Simulation summary

[PBEsol] zirconium monosulfide (P63/mmc): volume = 17.1 A^3/atom [lab value: ZrS (P4/nmm): volume = 19.88 Å³/atom (diffraction)]
[PBE] TaMo3As4 (P-6m2): volume = 16.7 A^3/atom
[Stillinger-Weber (force field)] Cd3HgTe4 (P-43m), under 2 GPa: volume = 32.4 A^3/atom
[LDA] Sc2InN3 (C2/m), +1.6% (001) biaxial strain: volume = 11.5 A^3/atom
[PBEsol] R8 silicon (R-3): volume = 17.7 A^3/atom [lab value: Si (Fd-3m): volume = 20.02 Å³/atom (300 K, diffraction)]
[PBE] hexagonal lanthanum chloride: volume = 27.4 A^3/atom
[GFN1-xTB (tight binding)] In3Ga2AlN6 (Cm): volume = 14.8 A^3/atom
[PET-OMat-S (machine-learned potential)] HfSi2O6 (C222): volume = 17.2 A^3/atom
[BLYP] InGaS3 (R-3): volume = 22.7 A^3/atom
[MACE-MPA-0 (machine-learned potential)] Mo4GaSe8 (F-43m): volume = 21.0 A^3/atom [lab value: volume = 20.26 Å³/atom (diffraction)]
[PET-OMAD-S (machine-learned potential)] hcp cadmium, under 1.5 GPa: volume = 20.4 A^3/atom [lab value: Cd (P63/mmc) at ambient pressure: volume = 21.59 Å³/atom (diffraction)]
[MACE-MPA-0 (machine-learned potential)] Ru3RhAl4 (Im-3m): volume = 13.6 A^3/atom
[SevenNet-0 (machine-learned potential)] MgZn3S4 (Pm-3m), at 2.5 GPa: volume = 16.5 A^3/atom
[MACE-MPA-0 (machine-learned potential)] In2NAs (R3m), uniaxial strain ∥ [0001]: -1%: volume = 22.3 A^3/atom
[MACE-MPA-0 (machine-learned potential)] SnGeSi2O8 (C2), -2.4% (100) biaxial strain: volume = 16.1 A^3/atom
[PET-OMat-S (machine-learned potential)] Ca3MnReSe7 (I4mm): volume = 25.7 A^3/atom
[PBEsol] manganese(II) sulfide (R-3m), -0.8% (0001) biaxial strain: volume = 15.8 A^3/atom [lab value: unstrained MnS (F-43m): volume = 21.95 Å³/atom (diffraction)]
[PBEsol] SnSi3O8 (P2/m), P2/m ordering: volume = 8.9 A^3/atom
[PET-OMAD-S (machine-learned potential)] GeSi2 (C2/c), -3.6% (001) biaxial strain: volume = 19.7 A^3/atom
[r2SCAN] In3GaPSb2As (Pmm2), uniaxial strain ∥ [001]: -3%: volume = 29.2 A^3/atom
[PBE+D3(BJ)] InSbSe2Te (R3m): volume = 27.5 A^3/atom
[PBEsol] K2AgCl3 (P-3m1): volume = 26.2 A^3/atom
[r2SCAN] L12 Au3Ag (Pm-3m): volume = 17.7 A^3/atom
[MACE-MPA-0 (machine-learned potential)] Cd4S3Se (Pmm2), -0.8% (001) biaxial strain: volume = 27.1 A^3/atom